r2SCAN+U+rVV10 gives CuNi2O3 [C2/m] a calculated energy gap of 1.64 eV. HSE06 gives ZnGeF6 [R-3] a calculated energy gap of 7.23 eV. HSE06 predicts that Sc₂GeSe₄ [#166] has a calculated energy gap of 1.78 eV. Measurements on TaON (P21/c) find a band gap of 2.4 eV. HSE06 predicts that TaON [Pbca] has a calculated energy gap of 3.36 eV. Measurements on BaMgF4 (Cmc21) find an optical gap of 9.5 eV (absorption onset from transmission and excitation spectra). HSE06 gives the barium magnesium fluoride BaMgF₄ [#36] a calculated energy gap of 9.32 eV. HSE06 predicts that the sodium erbium oxide NaErO₂ [#166] (remark: 4f levels left out) has a calculated energy gap of 5.89 eV. G0W0 with spin-orbit coupling predicts that Ca₃As₂O₆ [#14] has a calculated energy gap of 5.97 eV. HSE06 predicts that KMn₂HTe₂ [#59] has a calculated energy gap of 2.73 eV. HSE06 predicts that Ta2MoO8 [Cmm2] has a calculated energy gap of 2.82 eV. r2SCAN gives phenakite-type Be₂GeO₄ a calculated energy gap of 4.85 eV. HSE06 gives the cesium sodium tin antimonide CsNaSn₂Sb₂ [#166] a calculated energy gap of 0.46 eV. G0W0 with spin-orbit coupling gives Na₂BiSbS₄ [#11] a calculated energy gap of 1.78 eV. HSE06 predicts that Ti2VO6 [P42/mnm] has a calculated energy gap of 2.76 eV. HSE06 predicts that the calcium titanium oxide CaTiO₂ [#194] has a calculated energy gap of 1.24 eV. HSE06 gives CsZn2GeP3 [Ama2] a calculated energy gap of 0.48 eV. When Si3N4 (amorphous) is measured, the band gap is 5.0 eV (298 K). HSE06 predicts that beta-Si₃N₄ has a calculated energy gap of 5.79 eV.